At the r2SCAN+D4 level, In2Ga4AlSb7 (space group Imm2) shows a calculated widest gap near the Fermi level of 0.314 eV and a calculated gap between filled and empty levels of 0.314 eV.
According to rVV10, the neutral Te self-interstitial in Pt2 Se5 Te3 Ti2 (space group P3m1, trigonal) (cell size N_atoms = 36) has a largest shift of a host atom of 0.619 Å.
At the DFT-PBEsol level, P substituting for O in BaAlBO3F2 (space group P-62c) (1 in 18) shows a calculated widest gap near the Fermi level of 3.160 eV and a calculated gap between filled and empty levels of 0.895 eV. In the lab, undoped BaAlBO3F2 (P-62c) shows an optical gap of 7.52 eV (UV absorption edge).
At the PET-OMAD-S (machine-learned potential) level, a (11-20)-oriented surface of Ba2 H2 S1 (space group P-3m1, trigonal) (t_film = 8.9 Å) shows a surface energy of 0.5 J/m2.
At the CAM-B3LYP level, the neutral Cs self-interstitial in Cs1 Te2 Ti1 (space group C2/c, monoclinic) (cell size N_atoms = 32) (remark: doubtful) shows a calculated widest gap near the Fermi level of 4.387 eV and a calculated gap between filled and empty levels of 4.387 eV.
According to DFT-HSE06, a neutral Cr-on-Nb antisite (site 3 of 3) in Nb5Cr (space group Cmmm) (24-atom cell) has a density of states within about 0.4 eV of the Fermi level of 0.994 states/eV per atom.
At the DFT-PBEsol level, As2 Ga1 Pd7 (space group I4/mmm, tetragonal) shows a density of states within about 0.4 eV of the Fermi level of 0.364 states/eV per atom.
According to DFT-PBEsol, Ni1 Pd2 Pt3 Si4 (space group Amm2, orthorhombic) has a longitudinal speed of sound in a polycrystal of 4.802 km/s, a transverse speed of sound in a polycrystal of 2.013 km/s and an elastic Debye temperature of 283.5 K.
At the DFT-r2SCAN level, a (100)-oriented surface of Mo1 Ni5 (space group Cmmm, orthorhombic) (t_film = 7.1 Å) shows a work function of 4.8 eV.
At the DFT-r2SCAN level, a (110)-oriented surface of Pb1 Se2 Sr1 (space group P4/mmm, tetragonal) (t_film = 12.3 Å) shows an electron affinity of 2.7 eV.
According to DFT-HSE06, C1 V1 Zr2 (space group P63/mmc, hexagonal) has a density of states within about 0.2 eV of the Fermi level of 0.497 states/eV per atom, a spin polarisation near the Fermi level of 5.01 % and a largest spin moment on one atom of 2.173 μB.
At the DFT-HSE06 level, Zr substituting for Hf in HfTaB4 (space group P6/mmm) (1 in 4) shows a substitution energy of -0.1 eV.
According to PBEsol+D3(BJ), Ag1 I2 In4 Li1 Se6 (space group P1, triclinic) (remark: doubtful) has a hole mass (harmonic mean over directions) of 0.454 m_e.
According to DFT (LDA), a (11-20) thin film of Ba1 Cu2 Rh1 (with a thickness of about 8 Å, orientation given in the ordered crystal's own axes) has a density of states within about 0.2 eV of the Fermi level of 0.521 states/eV per atom.
According to DFT-r2SCAN, a substitutional Al impurity at the In site in rock-salt indium monophosphide (1/16 substitution) has a density of states within about 0.4 eV of the Fermi level of 0.455 states/eV per atom.
At the DFT-r2SCAN level, V3Rh5 (space group Amm2) shows a density of states within about 0.4 eV of the Fermi level of 0.965 states/eV per atom, a shear modulus (Hill average) of 113.3 GPa, a Young's modulus (Hill average) of 297.0 GPa, a Poisson's ratio (Hill average) of 0.310, a longitudinal speed of sound in a polycrystal of 6.319 km/s and a transverse speed of sound in a polycrystal of 3.313 km/s.
At the DFT-r2SCAN level, a substitutional Cd impurity at the Pd site in Ba2 Pd1 Sr1 (space group Immm, orthorhombic) (doped with 20% cadmium) shows a density of states within about 0.4 eV of the Fermi level of 0.915 states/eV per atom.
According to DFT-r2SCAN, a (010)-oriented surface of Si3 Sn1 (space group Imm2, orthorhombic) (hydrogen-terminated film, 13.2 Å thick) has an electron affinity of 3.9 eV.
According to PET-OMat-S (machine-learned potential), a substitutional Ge impurity at the Ru site in B3 Ru2 (space group P63/mmc, hexagonal) (1/16 substitution) has a substitution energy of 4.7 eV.
At the DFT-r2SCAN level, a substitutional Sn impurity at the Al site (next to 4 Sb) in Al3 As2 In4 Sb5 (space group Cm, monoclinic) (1/9 substitution) shows a lattice constant a of 7.713 Å, a lattice constant b of 4.454 Å, a lattice constant c of 25.54 Å, a mean distance from the doped site to its 4 nearest neighbours of 2.878 Å and a change in volume per atom of 1.387 %.
According to r2SCAN+D3(BJ), a substitutional Ag impurity at the Sb site in famatinite (Cu3SbS4) (1/4 substitution) has a substitution energy of 1.0 eV.
According to DFT-HSE06, a (001)-oriented surface of CdSe (cadmium(II) selenide) (space group P42/mnm, tetragonal) (t_film = 6.5 Å) has a mean distance to the nearest neighbour of 2.598 Å, a distance between the film's outermost nuclei of 4.657 Å and a shortest distance between two atoms of 2.584 Å.
According to DFT-HSE06, the (010) surface of Ga4BNP4 (space group Cm) (7.2 Å film) has a mean distance to the nearest neighbour of 2.010 Å, a distance between the film's outermost nuclei of 6.189 Å and a shortest distance between two atoms of 1.424 Å.
At the DFT-r2SCAN level, a substitutional Pb impurity at the Mo site (site 2 of 2) in MoN (molybdenum mononitride) (space group P63/mmc, hexagonal) (1/16 substitution) shows a substitution energy of 6.4 eV.
At the EV93 level, a (11-20)-oriented surface of Br6 Hg2 K1 Na1 (space group R-3, rhombohedral) (t_film = 3.6 Å) shows an electron affinity of 3.2 eV.
At the optB88-vdW level, a (0001)-oriented surface of D024 TiPt3 (space group P63/mmc, hexagonal) (t_film = 15.7 Å) (remark: doubtful: it includes the strain energy of another functional's geometry) shows a surface energy of 2.0 J/m2.
According to DFT-r2SCAN, a substitutional S impurity at the Se site (3-fold site) in La1 Se8 Zr4 (space group R-3m, rhombohedral) (1/16 substitution) has a density of states within about 0.4 eV of the Fermi level of 0.417 states/eV per atom.
At the DFT-HSE06 level, a neutral Mg-on-Zn antisite (14-fold site) in MgCu3Zn9 (space group P-1) (26-atom cell) shows a density of states within about 0.4 eV of the Fermi level of 0.238 states/eV per atom.
According to rev-vdW-DF2, a substitutional O impurity at the N site (site 5 of 5) in Ga1 In4 N5 (space group R3m, rhombohedral) (1/15 substitution) (remark: doubtful: it includes the strain energy of another functional's geometry) has a substitution energy of -2.5 eV.
At the DFT (LDA) level, neutral antisite Nb on the Be sublattice (12-fold site) in Be12 Nb1 (space group I4/mmm, tetragonal) (cell size N_atoms = 52) shows a density of states within about 0.4 eV of the Fermi level of 0.204 states/eV per atom.
According to DFT-PBEsol, a (010)-oriented surface of Mo3 Si4 Tb2 (space group P21/c, monoclinic) (t_film = 13.7 Å) has a surface energy of 2.3 J/m2.
According to vdW-DF-cx, a sheet of LiZnCl3 (space group C2/m) (1 layer) has a cleavage energy of 0.3 J/m2.